Simulation summary

- NiAl3 (nickel trialuminide) [C2/m, #12], +1% uniaxial strain along [100]: PET-OMAD-S (machine-learned potential) (remark: without LO-TO splitting) highest optical phonon frequency at Γ 393 cm^-1
- RbKNaP [P63mc, #186]: DFT (PBEsol) (remark: without LO-TO splitting) highest optical phonon frequency at Γ 176 cm^-1
- Al3PAsSb [C2221, #20], at 1.5 GPa: DFT (r2SCAN) (remark: without LO-TO splitting) highest optical phonon frequency at Γ 431 cm^-1
- YScAu2Ge2 [P3m1], +0.8% biaxial strain in the (0001) plane: DFT (PBEsol) (remark: without LO-TO splitting) highest optical phonon frequency at Γ 233 cm^-1
- marcasite-type FeSe2 [Pnnm]: DFT (r2SCAN) (remark: without LO-TO splitting) highest optical phonon frequency at Γ 318 cm^-1
- AlB5Sb5As [Pm, #6]: PET-OMat-S (machine-learned potential) (remark: without LO-TO splitting) highest optical phonon frequency at Γ 598 cm^-1
- MgAs2 [I4122, #98]: PET-OMAD-S (machine-learned potential) (remark: without LO-TO splitting) highest optical phonon frequency at Γ 292 cm^-1
- PbSnSSe [R3m, #160], -0.8% uniaxial strain along [1-100]: DFT (r2SCAN) (remark: doubtful: the cells may differ in a second way, such as a distortion that only some of them made, so their differences needn't come from the stated change; without LO-TO splitting) highest optical phonon frequency at Γ 231 cm^-1
- NaSnH [Ama2, #40]: hybrid DFT (HSE06) (remark: without LO-TO splitting) highest optical phonon frequency at Γ 1439 cm^-1
- In6GaP3As4 [R3m]: DFT (r2SCAN) (remark: without LO-TO splitting) highest optical phonon frequency at Γ 352 cm^-1
- CO2 (carbon dioxide) [R-3c, #167], at 3 GPa: PET-OMAD-S+D3(BJ) (machine-learned potential) (remark: without LO-TO splitting) highest optical phonon frequency at Γ 2399 cm^-1 [measured: CO2 (alpha-CO2 (cubic), Pa-3): highest zone-centre phonon = 2344 cm⁻¹ (film, 65 K, infrared transmission spectroscopy)]
- SiTe2 [I-42d]: DFT (r2SCAN) (remark: without LO-TO splitting) highest optical phonon frequency at Γ 378 cm^-1